Simulation summary

formula, space group, case, theory, result, experiment
GdAlO3, Pnma, -, r2SCAN, average volume per atom 12.8 Å3/atom, -
WRh, "Pmma, orthorhombic", -, PBEsol, average volume per atom 14.4 Å3/atom, -
HfNi7, "Fm-3m, cubic", -, r2SCAN, largest atom-resolved magnetic moment 1.03 Bohr magnetons; spontaneous magnetization 0.40 T; unsigned degree of spin polarisation at EF 78 %; energy of the lowest non-ferromagnetic order relative to the ferromagnetic state 152 meV per magnetic atom, -
CoZr16Br31, "R3m, rhombohedral", -, r²SCAN+rVV10, elastic shear modulus 22 GPa; elastic modulus (E) 54 GPa, -
Cu3Be8Si, P3m1, "(0001) surface, slab: large", r2SCAN, energy of chlorine adsorption with the regularized-restored SCAN (r²SCAN) functional -1.90 eV; ΔE_OH* (r2SCAN) -2.25 eV; atomic chlorine adsorption energy minus OH adsorption energy from the r²SCAN meta-GGA 0.35 eV, -
Tl3SbO, Cm, -, r²SCAN+rVV10, volumetric mass density 9.32 g/cm³; energy above the lowest-energy combination of other phases 99 meV atom⁻¹; cohesive energy 2.94 eV per atom; N(EF) 0.19 per eV per atom, -
Hg4BeSe5, "I-4, tetragonal", -, r²SCAN+rVV10, average volume per atom 26.0 Å3/atom, -
Mg3Zn8SnTe12, "P1, triclinic", -, HSEsol, theoretical band-gap energy 1.27 eV, -
Ta2O5 (tantalum pentoxide), "P4/nmm, tetragonal", -, HSE06, theoretical minimum direct band gap 4.55 eV; theoretical SOC-corrected band gap 4.55 eV; volumetric mass density 7.39 g/cm³; energy above the lowest-energy combination of other phases 67 meV atom⁻¹, "Ta2O5 (Amm2): band gap = 4.0 eV (powder, diffuse reflectance); Ta2O5 (phase not stated): band gap = 4.0 eV, density = 8.24 g/cm³"
Hf2Zr3TaC3N3, P2/m, (001) surface, PBEsol, surface energy σ 1.69 J m⁻², -
y-yttrium disilicate, -, -, r²SCAN+rVV10, average volume per atom 12.7 Å3/atom, volume = 12.79 Å³/atom (diffraction)
Hf2TeO6, "P21, monoclinic", -, r2SCAN, volumetric mass density 8.13 g/cm³; energy above the lowest-energy combination of other phases 72 meV atom⁻¹; cohesive energy 6.39 eV per atom, -